MgCaGe [No. 62] was studied in DD-r2SCANH with spin-orbit coupling, where its calculated bandgap equals 0.38 eV.
Within r2SCAN, of the electrons alone, at long wavelengths, Pb2BeTeO6 [Fm-3m] is found to have a RI of 2.350 and a birefringence of 0.000.
Within r2SCAN+U, O3-sodium chromium oxide is found to have a ΔHf of -2.27 eV/atom. In the lab, NaCrO2 (R-3m) shows a formation enthalpy of -875.3 kJ/mol (298 K).
thorium(IV) oxide (ThO2) [No. 62] was studied in DFT-r2SCAN, where its optical permittivity ε_opt equals 5.00, its min ω_opt(Γ) equals 60 cm⁻¹, its maximum zone-center phonon frequency with LO-TO splitting equals 617 cm⁻¹ and its mean infrared-active phonon frequency equals 172 cm⁻¹. As measured, ThO2 (Fm-3m) has an electronic permittivity of 4.7 (295 K, infrared ellipsometry).
Within DFT-r2SCAN, A15 OsMo3 [No. 223] is found to have a V/N of 15.3 Å³/atom. In experiments on OsMo3 (Pm-3n), the volume is 15.33 Å³/atom (diffraction).
PtNiY2Ca6 [No. 38] was studied in DFT-r2SCAN, where its net spin moment equals 0.00 μB per atom.
Within r2SCAN, of the electrons alone, Li2HgSe2 [C2/m] is found to have a birefringence of 0.739 and a RI of 2.405.
Within DFT-HSE06, PdBaNaH3 [No. 194] is found to have a calculated bandgap of 2.34 eV.